Simulation summary

[DFT-r2SCAN] ordered Ru₂ZnSn₀.₅Ge₀.₅ (P4/mmm), Mg replacing Sn, site fraction 1/4: cell parameter a = 4.285 Å, lattice constant c = 6.123 Å, average of the 14 shortest interatomic distances from the doping site = 2.823 Å, atomic volume change ΔΩ/Ω0 = -0.518 %
[DFT-PBEsol] intermetallic PrCu₉Cd₂ (P4/mbm): cell parameter a = 8.302 Å, lattice constant c = 4.953 Å, mass density = 9.123 g/cm³, mean nearest-neighbour distance = 2.546 Å, closest atom–atom distance = 2.441 Å; vs experiment: a = 8.49, c = 4.982 Å (single crystal, single-crystal X-ray diffraction)
[DFT-r2SCAN] monoclinic ZnAs₂, Tl replacing Zn (site 2 of 2), with 12.5% thallium: cell parameter a = 9.319 Å, lattice parameter b = 7.724 Å, lattice constant c = 8.220 Å, average of the 4 shortest interatomic distances from the doping site = 2.722 Å, atomic volume change ΔΩ/Ω0 = 3.355 %
[DFT-r2SCAN] TaWMo₂N₄ (tantalum tungsten molybdenum nitride) (C2): cell parameter a = 5.732 Å, lattice parameter b = 9.955 Å, lattice constant c = 2.886 Å
[DFT-r2SCAN] ScTeS (Cmcm): cell parameter a = 3.978 Å, lattice parameter b = 14.54 Å, lattice constant c = 5.278 Å
[DFT-r2SCAN] Pb₂CdSnTe₄ (lead cadmium tin telluride) (P2/m): cell parameter a = 7.778 Å, lattice parameter b = 4.513 Å, lattice constant c = 7.842 Å, lattice angle β of the conventional cell = 109.5 deg
[DFT-r2SCAN] intermetallic PtCuZn₃ (C2/c), Au replacing Cu, site fraction 1/6: cell parameter a = 4.572 Å, lattice parameter b = 13.68 Å, lattice constant c = 4.568 Å, average of the 12 shortest interatomic distances from the doping site = 2.741 Å, atomic volume change ΔΩ/Ω0 = 1.567 %
[DFT-r2SCAN] CaAgZnSi₂ (calcium silver zinc silicide) (I4̄m2): cell parameter a = 4.188 Å, lattice constant c = 10.50 Å
[DFT-r2SCAN] chalcopyrite CdSiAs₂, Mo replacing Cd, with 10% molybdenum: cell parameter a = 5.865 Å, lattice constant c = 11.06 Å, average of the 4 shortest interatomic distances from the doping site = 2.458 Å, atomic volume change ΔΩ/Ω0 = -0.770 %
[DFT-r2SCAN] L21 AlCu₂Ti, Pt replacing Cu, site fraction 1/16: cell parameter a = 6.001 Å, average of the 8 shortest interatomic distances from the doping site = 2.644 Å, atomic volume change ΔΩ/Ω0 = 0.890 %
[DFT-HSE06] Ba₂ZnO₃ (barium zinc oxide) (C2/c), Co replacing Zn, site fraction 1/4: cell parameter a = 5.876 Å, lattice parameter b = 11.38 Å, lattice constant c = 12.53 Å, average of the 4 shortest interatomic distances from the doping site = 1.983 Å, atomic volume change ΔΩ/Ω0 = -0.102 %
[DFT-r2SCAN] CdZn₂Se₃ (cadmium zinc selenide) (P3m1): cell parameter a = 4.103 Å, lattice constant c = 10.16 Å, mass density = 5.380 g/cm³, mean nearest-neighbour distance = 2.480 Å, closest atom–atom distance = 2.440 Å
[r2SCAN+D3(BJ)] ordered SnS₀.₇₅Se₀.₂₅Te (P3m1): cell parameter a = 3.912 Å, lattice constant c = 25.25 Å
[DFT-r2SCAN] Ca2SnSe4 (Cmmm): cell parameter a = 8.485 Å, lattice parameter b = 11.81 Å, lattice constant c = 4.024 Å
[DFT-HSE06] α-PbO2-type GeO2 (Pbcn): cell parameter a = 4.307 Å, lattice parameter b = 5.316 Å, lattice constant c = 4.761 Å
[DFT-r2SCAN] TiMoC₂ (titanium molybdenum carbide) (R3m), Si replacing C (site 2 of 2), with 3.85% silicon: cell parameter a = 3.031 Å, lattice constant c = 15.82 Å, average of the 6 shortest interatomic distances from the doping site = 2.304 Å, atomic volume change ΔΩ/Ω0 = 2.176 %
[DFT-r2SCAN] ordered Zr₀.₅Ti₀.₅NiGe₂ (P4mm), Bi replacing Ge (site 1 of 3), site fraction 1/16: cell parameter a = 3.773 Å, lattice constant c = 8.820 Å, average of the 4 shortest interatomic distances from the doping site = 2.567 Å, atomic volume change ΔΩ/Ω0 = 2.417 %
[r2SCAN+rVV10] WSeTe (Pmmn): cell parameter a = 3.419 Å, lattice parameter b = 13.87 Å, lattice constant c = 5.917 Å, mass density = 9.243 g/cm³, mean nearest-neighbour distance = 2.594 Å, average spacing between adjacent layers = 6.934 Å
[DFT-PBEsol] intermetallic IrNi₂ (I4/mmm), Pt replacing Ir, with 20% platinum: cell parameter a = 2.622 Å, lattice constant c = 10.28 Å, average of the 12 shortest interatomic distances from the doping site = 2.594 Å, atomic volume change ΔΩ/Ω0 = 0.502 %
[DFT-r2SCAN] Sc2PbZrO6 (R3), Hf substituting for Sc (site 2 of 2), 1 in 8: cell parameter a = 5.593 Å, lattice constant c = 14.57 Å, average of the 6 shortest interatomic distances from the doping site = 2.103 Å, atomic volume change ΔΩ/Ω0 = 0.671 %
[DFT-r2SCAN] In₂ZnSiO₆ (R3̄), Ga replacing Zn, site fraction 1/4: cell parameter a = 5.277 Å, lattice constant c = 12.92 Å, average of the 6 shortest interatomic distances from the doping site = 2.029 Å, atomic volume change ΔΩ/Ω0 = -0.220 %
[DFT-r2SCAN] intermetallic HfCrAl₄ (Pmma): cell parameter a = 7.604 Å, lattice parameter b = 3.966 Å, lattice constant c = 6.578 Å
[DFT-r2SCAN] intermetallic Co₃Ag₂Cu₃ (Cm): cell parameter a = 8.998 Å, lattice parameter b = 2.647 Å, lattice constant c = 8.938 Å
[DFT-r2SCAN] intermetallic V₂Fe₃Pt₃ (Pmmm) (remark: doubtful): cell parameter a = 3.775 Å, lattice parameter b = 3.818 Å, lattice constant c = 7.570 Å